Simulation summary

## Au2HPS4 (space group P1)
r2SCAN+SOC results
cell volume per atom: 24.0 A^3/atom

## L12 MnNi3 (space group Pm-3m), -2% uniaxial strain along [001]
r2SCAN+rVV10 results
cell volume per atom: 11.0 A^3/atom
measured: unstrained MnNi3 (Pm-3m): volume = 11.60 Å³/atom (diffraction)

## Ti₅Mo₃ (space group Im3̄m, #229)
DFT-PBEsol results
cell volume per atom: 15.5 A^3/atom

## rock-salt ScN, ε_[111] = +1.5%, uniaxial
DFT (LDA) results
cell volume per atom: 11.0 A^3/atom
measured: unstrained ScN (Fm-3m): volume = 10.94 Å³/atom (diffraction)

## ZrTe (space group P6̄m2, #187)
rev-vdW-DF2 results
cell volume per atom: 23.9 A^3/atom
measured: volume = 23.63 Å³/atom (diffraction)

## ScSnTe3 (space group P-31m)
SCAN+rVV10 results
cell volume per atom: 33.5 A^3/atom

## Fr₂MoOI₅ (space group I4mm, #107), ε_[110] = -1.5%, uniaxial
DFT-r2SCAN results
remark: not the ground state
cell volume per atom: 44.1 A^3/atom

## In₂Al₃P₄As (space group R3m, #160)
r2SCAN-L results
cell volume per atom: 22.9 A^3/atom

## LaScNi2Ga2 (space group C2/m)
DFT-r2SCAN results
cell volume per atom: 18.4 A^3/atom

## BaLaZn₄ (space group P6/mmm, #191)
MACE-MPA-0 (machine-learned potential) results
cell volume per atom: 26.3 A^3/atom

## CaFeOS (space group P2₁, #4), biaxial ε_∥ = -1.2%, (100) plane
DFT-PBEsol results
cell volume per atom: 16.4 A^3/atom
measured: unstrained CaFeOS (P63mc): volume = 17.29 Å³/atom (293 K, diffraction)

## Cs₃K₂AuSb₂ (space group R3̄m, #166), biaxial ε_∥ = +2.4%, (0001) plane
DFT-r2SCAN results
cell volume per atom: 43.2 A^3/atom